According to DFT (LDA), a free-standing 2D crystal of rhombohedral GeS2Sb2Te2 (space group R3m, no. 160) (1-layer-thick film) has a calculated Eg of 0.1 eV.
According to DFT-PBE, tetragonal AsBrCaSr (space group P4/mmm, no. 123) has a calculated Eg of 0.0 eV.
In experiments on HgKSb (P63/mmc), the band gap is 0.2 eV (roughly, an indirect gap, at 10 K, by angle-resolved photoemission, on a single crystal). At the revPBE+D3(BJ) level, hexagonal HgKSb (space group P-6m2, no. 187) shows a calculated Eg of 0.0 eV.
According to hybrid DFT (HSE06), a free-standing 2D crystal of BiSbTe3 has a calculated Eg of 1.2 eV.
At the LAK level, a (110) slab of rock-salt HK (t_film = 15.9 Å) shows a calculated Eg of 3.1 eV.
When bulk Ga2Te3 (sphalerite type, F-43m) is measured, the band gap is 1.1 eV. According to DFT-PBE, the (010) surface of Ga2Te3 (space group Cc) (6.4 Å film) has a calculated Eg of 0.6 eV.
At the r2SCAN0 level, a (110) film of YSc2N3 (about 9 Å thick ({100} on the underlying cubic axes), with In for the outermost Y) shows a calculated Eg of 2.5 eV.
At the HSE06@PBE level, a (010) slab of monoclinic AuBr3Rb (space group C2/m, no. 12) (t_film = 7.5 Å) shows a calculated Eg of 2.2 eV.
According to DFT-PBE, a (11-20) slab of rhombohedral Al4Cu2Ni (space group R3m, no. 160) (t_film = 4.1 Å) has a calculated Eg of 0.0 eV.
According to DFT-PBE, a (010) slab of monoclinic Si6VW2 (space group C2/m, no. 12) (t_film = 6.7 Å) has a calculated Eg of 0.0 eV.
As measured, bulk HfO2 (monoclinic, P21/c) has a band gap of 5.8 eV. At the HSE06@PBE level, a (010) slab of monoclinic HfO2 (space group P21/c, no. 14) (t_film = 7.7 Å) shows a calculated Eg of 3.3 eV.
In experiments on InSe (P-6m2), the optical gap is 1.9 eV (film, 2 layers, 300 K, photoluminescence). At the hybrid DFT (HSE06) level, a free-standing 2D crystal of ε-InSe (1-layer-thick film) shows a calculated Eg of 2.5 eV.
At the r2SCAN+rVV10 level, a sheet of Hf2Pt2Se3S5 shows a calculated Eg of 1.2 eV.
At the TPSS level, cubic BiFeV (space group F-43m, no. 216) shows a calculated Eg of 0.5 eV.
According to HSEsol, Sc2AsP (space group P4/mmm) has a calculated Eg of 0.0 eV.
Experimentally, bulk BiSbSe2Te (phase not stated) has a band gap of 0.3 eV (single crystal, approximate, bulk gap of topological insulator). At the PBEsol+D3 level, a free-standing 2D crystal of monoclinic BiSbSe2Te (space group C2/m, no. 12) (N = 2 layers) shows a calculated Eg of 0.5 eV.
At the DFT (r2SCAN) level, orthorhombic AgHgITe (space group Pmma, no. 51) shows a calculated Eg of 1.5 eV.
In experiments on bulk In2O3 (Ia-3), the band gap is 2.7 eV (300 K, indirect). At the PW91 level, a (100) slab of monoclinic In2O3 (space group C2/m, no. 12) (t_film = 17.4 Å) shows a calculated Eg of 0.8 eV.
At the DFT-PBEsol level, the (100) surface of orthorhombic TiNiSi (space group Pnma) (12.2 Å film) shows a calculated Eg of 0.0 eV.
According to WC, a (100) slab of tetragonal AsCuSiZr (space group P4/nmm, no. 129) (t_film = 3.6 Å) has a calculated Eg of 0.0 eV.
Experiment gives bulk ClKO3 (P21/m) a band gap of 8.0 eV (reflection and photoemission yield spectra). At the HSE06@PBE level, a (11-20) slab of ClKO3 phase II (space group R3m, no. 160) (t_film = 8.6 Å) shows a calculated Eg of 6.7 eV.
As measured, bulk Ga0.5In0.5As (alloy, F-43m) has a band gap of 0.81 eV. According to hybrid DFT (HSE06), a (11-20) slab of CuPt-ordered As2GaIn (t_film = 12.5 Å) has a calculated Eg of 1.4 eV.
At the DFT (LDA) level, the (010) surface of WSiGe (space group Pmmn) (4.0 Å film) shows a calculated Eg of 0.0 eV.
According to LDA (VWN), a (110) slab of CsCl-type AlPd (t_film = 6.5 Å) has a calculated Eg of 0.0 eV.
When bulk Sb2SeTe2 (R-3m) is measured, the band gap is 0.34 eV (296 K, optical transmission). According to DFT (LDA), a free-standing 2D crystal of rhombohedral Sb2SeTe2 (space group R3m, no. 160) (N = 2 layers) has a calculated Eg of 0.3 eV.
According to rev-vdW-DF2, monoclinic Bi2GaSbTe6 (space group Cm, no. 8) has a calculated Eg of 0.0 eV.
According to HSE06@PBE, a (110) slab of orthorhombic HfS4Sn (space group Imma, no. 74) (t_film = 5.2 Å) has a calculated Eg of 2.1 eV.
Experimentally, C (Fd-3m) has a band gap of 5.5 eV (diamond, 300 K). According to DFT-PBEsol, cubic C (space group Fd-3m, no. 227) has a calculated Eg of 4.0 eV.
According to HSE06@PBE, a free-standing 2D crystal of monoclinic S5TeW3 (space group Cm, no. 8) (1-layer-thick film) has a calculated Eg of 2.3 eV.
At the DFT (r2SCAN) level, Mg4SnSiO8 (space group F-43m) shows a calculated Eg of 4.0 eV.
At the hybrid DFT (HSE06) level, the (11-20) surface of Al2NP (space group P3m1) (8.7 Å film) shows a calculated Eg of 2.0 eV.
According to HSE06@PBE, a free-standing 2D crystal of triclinic Al2Br8InTl (space group P-1, no. 2) (N = 2 layers) has a calculated Eg of 3.0 eV.